DFT results

GaSi₂P [R3m] by an optimally tuned hybrid (PBE-based, with a spin-orbit correction) => offset of the lowest direct gap above the band gap, calculated with the optimally tuned hybrid 0.47 eV
CaPbZr₂O₆ [Pmc2₁] by DFT-r2SCAN => mass per unit volume 6.42 g/cm3, E_coh 6.48 eV per atom
Ti₂CN [R3̄m] by DFT-r2SCAN => mass per unit volume 5.16 g/cm3, formation energy ΔE_cp relative to the most competing phases 8 meV per atom, E_coh 6.93 eV per atom, DOS at E_F 0.33 per eV per atom
hafnium(IV) sulfide (HfS₂) [P6₃/mmc], start: HSE06 by GW (G0W0@HSE06) => theoretical E_gap 1.3 eV [lab value: HfS2 (1T octahedral layered, P-3m1): band gap 1.96 eV]
BiInS₂ [R3̄m] by DFT-r2SCAN => ΔH_f -0.4 eV per atom
Hf₂TiO₆ [P4₂/mnm], temperature: 300 by DFT-HSE06 => HSE06 κ_ph(300 K) along the crystallographic c axis from the Peierls–Boltzmann equation 8.07 W/m-K
YbNi3 [R-3m] by DFT-r2SCAN => mass per unit volume 10.46 g/cm3, formation energy ΔE_cp relative to the most competing phases -4 meV per atom, E_coh 4.27 eV per atom, DOS at E_F 1.69 per eV per atom
BaHg₅(213̄1) surface [P6/mmm] by DFT-PBEsol (remark: perhaps lowered by a distortion) => specific surface energy 0.5 J/m²
CuNi₈F₂₄ [Pmmm] by DFT-r2SCAN => smallest principal value of the plasma frequency tensor 1.83 eV, ħω_p (largest principal component) 2.22 eV, intraband plasma frequency for a-axis polarisation 1.83 eV, plasma frequency along the b axis 2.22 eV, plasma frequency along the c axis 2.16 eV, r.m.s. velocity on the Fermi surface 3.05 10⁵ m/s
Zn₂Al₂SnAs₄Se [I4̄m2] by DFT-r2SCAN => V/N 24 Å³/atom
ZnInSbTe [Cc] by G0W0 with spin-orbit coupling => theoretical E_gap 0.9 eV
pentatitanium trisilicide (Ti₅Si₃) [I4/mcm] by DFT-r2SCAN => V/N 15 Å³/atom [lab value: Ti5Si3 (P63/mcm): volume 15.57 Å³/atom (diffraction)]